Compound, Space group, Case, Method, Remark, Result, experiment
ordered MgSn0.5Ge0.5O3, "R3, #146", -, rigid-ion Morse (force field), -, Voigt–Reuss–Hill shear modulus 78.97 GPa; Young's modulus (Voigt–Reuss–Hill average) 204.3 GPa; stiffness matrix element C11 328.7 GPa; stiffness matrix element C12 130.4 GPa; stiffness matrix element C13 85.16 GPa; stiffness matrix element C33 251.3 GPa, -
AlBNP, "P3m1, #156", using the AlBNAs cell parameters, PBEsol, -, Voigt–Reuss–Hill shear modulus 106.2 GPa; Young's modulus (Voigt–Reuss–Hill average) 247.3 GPa; stiffness matrix element C11 299.4 GPa; stiffness matrix element C12 41.69 GPa; stiffness matrix element C13 28.94 GPa, -
Ta5Cr5N12, P321, -, MACE-MPA-0 (machine-learned potential), -, Voigt–Reuss–Hill shear modulus 67.07 GPa; Young's modulus (Voigt–Reuss–Hill average) 178.2 GPa; stiffness matrix element C11 342.6 GPa; stiffness matrix element C12 141.7 GPa; stiffness matrix element C13 84.04 GPa; stiffness matrix element C33 275.0 GPa, -
Cs2AuYI6, "P4/mmm, #123", -, MACE-MPA-0 (machine-learned potential), -, Voigt–Reuss–Hill shear modulus 6.78 GPa; Young's modulus (Voigt–Reuss–Hill average) 17.01 GPa; stiffness matrix element C11 38.00 GPa; stiffness matrix element C12 10.31 GPa; stiffness matrix element C13 3.02 GPa; stiffness matrix element C33 12.75 GPa, -
titanium carbide, "Fm-3m, #225", using the TiN cell parameters, PET-OMAD-S (machine-learned potential), -, Voigt–Reuss–Hill shear modulus 169.6 GPa; Young's modulus (Voigt–Reuss–Hill average) 417.6 GPa; stiffness matrix element C11 614.2 GPa; stiffness matrix element C12 81.19 GPa; stiffness matrix element C44 124.2 GPa; Poisson's ratio (Voigt–Reuss–Hill average) 0.231, "unstrained TiC (Fm-3m): Young's modulus = 460 GPa (sound velocity), C11 = 524.5 GPa (single crystal, 298 K), C12 = 113 GPa, Poisson's ratio = 0.187; unstrained TiC (cubic, Fm-3m): shear modulus = 182 GPa (293 K, polycrystal average from single-crystal data), C44 = 175 GPa (single crystal, 298 K)"
MnFePtNi, Pmmm, -, SevenNet-l3i5 (machine-learned potential), -, Voigt–Reuss–Hill shear modulus 55.11 GPa; Young's modulus (Voigt–Reuss–Hill average) 148.0 GPa, -
sphalerite-type cadmium telluride, -, -, revPBE+D3(BJ), -, Voigt–Reuss–Hill shear modulus 12.18 GPa; Young's modulus (Voigt–Reuss–Hill average) 33.43 GPa; stiffness matrix element C11 52.80 GPa; stiffness matrix element C12 38.93 GPa; stiffness matrix element C44 17.77 GPa, "shear modulus = 14.2 GPa, Young's modulus = 36.5 GPa (polycrystal, 298 K, hot-pressed), C11 = 53.5 GPa (cubic), C12 = 37.4 GPa (293 K), C44 = 20 GPa (single crystal)"
VSi5C6, "P-4m2, #115", -, PET-OMAD-S (machine-learned potential), -, Voigt–Reuss–Hill shear modulus 121.3 GPa; Young's modulus (Voigt–Reuss–Hill average) 305.2 GPa; stiffness matrix element C11 427.1 GPa; stiffness matrix element C12 52.86 GPa; stiffness matrix element C13 145.0 GPa; stiffness matrix element C33 348.6 GPa, -
ordered Cd0.5Zn0.5S0.75Se0.25, "P3m1, #156", -, Stillinger-Weber (force field), -, Voigt–Reuss–Hill shear modulus 34.82 GPa; Young's modulus (Voigt–Reuss–Hill average) 90.71 GPa; stiffness matrix element C11 128.3 GPa; stiffness matrix element C12 51.98 GPa; stiffness matrix element C13 49.76 GPa; stiffness matrix element C33 129.9 GPa, -
Sc2HfNbAg4, "Pmm2, #25", -, PET-OMat-S (machine-learned potential), -, Voigt–Reuss–Hill shear modulus 27.63 GPa; Young's modulus (Voigt–Reuss–Hill average) 75.62 GPa; Poisson's ratio (Voigt–Reuss–Hill average) 0.368; polycrystalline longitudinal sound velocity 3.945 km s⁻¹; polycrystalline shear wave velocity 1.801 km s⁻¹; Debye temperature (elastic) 225.3 K, -
ordered InTe0.5Se0.25S0.25, "P3m1, #156", -, PET-OMat-S+D3(BJ) (machine-learned potential), -, Voigt–Reuss–Hill shear modulus 12.75 GPa; Young's modulus (Voigt–Reuss–Hill average) 33.03 GPa; stiffness matrix element C11 56.46 GPa; stiffness matrix element C12 20.98 GPa; stiffness matrix element C13 13.31 GPa; stiffness matrix element C33 39.95 GPa, -
ordered Sc0.5Al0.5N, "P4/mmm, #123", -, r2SCAN, -, Voigt–Reuss–Hill shear modulus 183.8 GPa; Young's modulus (Voigt–Reuss–Hill average) 436.2 GPa; stiffness matrix element C11 503.9 GPa; stiffness matrix element C12 54.11 GPa; stiffness matrix element C13 140.8 GPa, -
MnRu3, "Pmmm, #47", -, MACE-MPA-0 (machine-learned potential), -, Voigt–Reuss–Hill shear modulus 152.0 GPa; Young's modulus (Voigt–Reuss–Hill average) 378.8 GPa; Poisson's ratio (Voigt–Reuss–Hill average) 0.246; polycrystalline longitudinal sound velocity 6.425 km s⁻¹; polycrystalline shear wave velocity 3.728 km s⁻¹; Debye temperature (elastic) 516.1 K, -
Cd3Hg3S5Te, "P3m1, #156", -, Stillinger-Weber (force field), -, Voigt–Reuss–Hill shear modulus 27.63 GPa; Young's modulus (Voigt–Reuss–Hill average) 72.12 GPa; stiffness matrix element C11 101.0 GPa; stiffness matrix element C12 44.64 GPa; stiffness matrix element C13 39.99 GPa; stiffness matrix element C33 104.3 GPa, -
ScY2N3, "P-3m1, #164", -, PBEsol, doubtful, Voigt–Reuss–Hill shear modulus 134.4 GPa; Young's modulus (Voigt–Reuss–Hill average) 323.5 GPa; stiffness matrix element C11 356.0 GPa; stiffness matrix element C12 94.65 GPa; stiffness matrix element C13 91.42 GPa; stiffness matrix element C33 366.4 GPa, -
open-framework Si (Si24), Cmcm, -, PBE, -, Voigt–Reuss–Hill shear modulus 47.24 GPa; Young's modulus (Voigt–Reuss–Hill average) 117.7 GPa; Poisson's ratio (Voigt–Reuss–Hill average) 0.246; calculated Vickers hardness (empirical relation) 7.134 GPa; polycrystalline longitudinal sound velocity 8.148 km s⁻¹, "Si (Fd-3m): shear modulus = 68.1 GPa (treated as isotropic solid), microindentation hardness = 1150 kgf/mm², longitudinal speed of sound = 8430 m/s; Si (cubic, Fd-3m): Poisson's ratio = 0.28; Si (phase not stated): Young's modulus = 160 GPa (membrane material)"
Ta2S5, "C2/m, #12", -, PET-OMAD-S (machine-learned potential), doubtful: it relaxed to a cell whose proportions differ from the given one's by over 8%, Voigt–Reuss–Hill shear modulus 33.76 GPa; Young's modulus (Voigt–Reuss–Hill average) 87.72 GPa; Poisson's ratio (Voigt–Reuss–Hill average) 0.299; polycrystalline longitudinal sound velocity 4.764 km s⁻¹; polycrystalline shear wave velocity 2.551 km s⁻¹; Debye temperature (elastic) 294.6 K, -
In5P3Bi2, I-4m2, -, SevenNet-0 (machine-learned potential), doubtful: it relaxed to a cell whose proportions differ from the given one's by over 8%, Voigt–Reuss–Hill shear modulus 11.77 GPa; Young's modulus (Voigt–Reuss–Hill average) 32.23 GPa; stiffness matrix element C11 54.15 GPa; stiffness matrix element C12 29.81 GPa; stiffness matrix element C13 35.61 GPa; stiffness matrix element C33 62.82 GPa, -
Nb2W3, "I4/mmm, #139", -, PET-MAD-S 1.6 (machine-learned potential), -, Voigt–Reuss–Hill shear modulus 77.91 GPa; Young's modulus (Voigt–Reuss–Hill average) 203.9 GPa; stiffness matrix element C11 300.3 GPa; stiffness matrix element C12 119.1 GPa; stiffness matrix element C13 121.6 GPa; stiffness matrix element C33 274.4 GPa, -
Cu3Au-type ScPt3, -, -, MACE-MPA-0 (machine-learned potential), -, Voigt–Reuss–Hill shear modulus 83.45 GPa; Young's modulus (Voigt–Reuss–Hill average) 218.8 GPa; stiffness matrix element C11 271.4 GPa; stiffness matrix element C12 153.8 GPa; stiffness matrix element C44 105.6 GPa; Poisson's ratio (Voigt–Reuss–Hill average) 0.311, -
B1 hafnium nitride, -, -, MACE-MPA-0 (machine-learned potential), -, Voigt–Reuss–Hill shear modulus 128.6 GPa; Young's modulus (Voigt–Reuss–Hill average) 335.1 GPa; stiffness matrix element C11 505.8 GPa; stiffness matrix element C12 172.2 GPa; stiffness matrix element C44 108.0 GPa; Poisson's ratio (Voigt–Reuss–Hill average) 0.303, "shear modulus = 202 GPa (cubic), Young's modulus = 530 GPa (fcc), C11 = 679 GPa (295 K, neutron scattering), C12 = 119 GPa (295 K, neutron scattering), C44 = 150 GPa (295 K, neutron scattering), Poisson's ratio = 0.25 (cubic)"
β-silicon nitride, -, -, PET-MAD-S 1.6 (machine-learned potential), -, Voigt–Reuss–Hill shear modulus 122.7 GPa; Young's modulus (Voigt–Reuss–Hill average) 313.8 GPa; stiffness matrix element C11 402.4 GPa; stiffness matrix element C12 183.1 GPa; stiffness matrix element C13 109.4 GPa; stiffness matrix element C33 525.4 GPa, "shear modulus = 123 GPa (β), Young's modulus = 310 GPa (β, ceramic, isotropic polycrystal), C11 = 433 GPa (β, single crystal), C12 = 195 GPa (single crystal, Brillouin scattering), C13 = 120 GPa (β, single crystal, single-crystal grains in sintered ceramic), C33 = 600 GPa (β)"
Li2NbBiO6, "R-3, #148", -, SevenNet-0 (machine-learned potential), -, Voigt–Reuss–Hill shear modulus 58.00 GPa; Young's modulus (Voigt–Reuss–Hill average) 144.1 GPa; stiffness matrix element C11 172.0 GPa; stiffness matrix element C12 47.63 GPa; stiffness matrix element C13 60.35 GPa; stiffness matrix element C33 158.6 GPa, -
Ga7P6As, "R3m, #160", -, PET-MAD-S 1.6 (machine-learned potential), -, Voigt–Reuss–Hill shear modulus 47.69 GPa; Young's modulus (Voigt–Reuss–Hill average) 118.2 GPa; stiffness matrix element C11 148.2 GPa; stiffness matrix element C12 44.16 GPa; stiffness matrix element C13 34.59 GPa; stiffness matrix element C33 158.4 GPa, -